Computed values

Formula & Space group & System & Theory & Remark & Result & lab value \\
\hline
brucite magnesium hydroxide & - & - & HSE06 & without LO-TO splitting & highest zone-center phonon 3907 cm⁻¹ & highest zone-centre phonon = 3697 cm⁻¹ (brucite, powder, FTIR) \\
CaC2-type potassium superoxide & - & - & rVV10 & - & formation energy -1.0 eV per atom & formation enthalpy = -68 kcal/mol (298 K) \\
distorted-rutile niobium dioxide & I4$_1$/a, tetragonal & - & HSE06+D3 & - & calculated band gap 1.5 eV & band gap = 0.88 eV \\
magnetite (iron(II,III) oxide) & - & - & LAK & - & spin moment of Fe 3.72 μB & ordered moment = 3.82 μB (single crystal, for Fe, 298 K, A (tetrahedral) site, 1.2% Ti, room temperature uncertain) \\
TiS3 & P21/m & - & LDA & - & volume 17 Å³ per atom & volume = 18.12 Å³/atom (293 K, diffraction) \\
Sr2CaWO6 & P21/c & on the r2SCAN structure & CAM-B3LYP & - & calculated band gap 7.8 eV & band gap = 3.6 eV (powder, diffuse reflectance) \\
ZnSc2S4 & Fd-3m & - & r²SCANh & - & lattice constant a 10.489 Å & a = 10.481 Å (cubic spinel, powder X-ray diffraction) \\
Na2Zn3(SeO3)4 & C2/c & - & HSE06 & - & calculated least direct gap 5.33 eV & - \\